DFT results

Crystal & Space group & System & Theory & Computed band gap Eg [eV] & observed \\
\hline
ZrTi2N3(001) surface & Immm & 13.9 Å thick & PBEsol & 0.00 & - \\
wurtzite InAs & P63mc & (11-20) surface, 4.3 Å film & HSEsol & 2.43 & InAs (wurtzite, P63mc): band gap 0.48 eV (nanostructure, 10 K, polarized photocurrent spectroscopy) \\
Li3AlGa2S6 & C2 & - & PBE+D3(BJ) & 1.66 & - \\
NbRh & P4/mmm & - & r²SCAN+rVV10 & 0.00 & band gap 0 eV (L1_0, a metal, no gap) \\
PtS2 & P-3m1 & sheet, 4 layers & PBEsol & 0.36 & PtS2 (1T layered, P-3m1): band gap 1.03 eV (few layers, film, 3.8 nm, 77 K, STS) \\
CdHgSSe & P3m1 & - & HSE06+D3(BJ) & 0.72 & - \\
cristobalite-type GeO2(001) surface & P4_12_12 & 10.8 Å thick & rSCAN & 2.72 & bulk GeO2 (rutile, P42/mnm): band gap 4.68 eV \\
CsI3 & Pnma & - & PBEsol & 1.75 & band gap 1.79 eV (single crystal) \\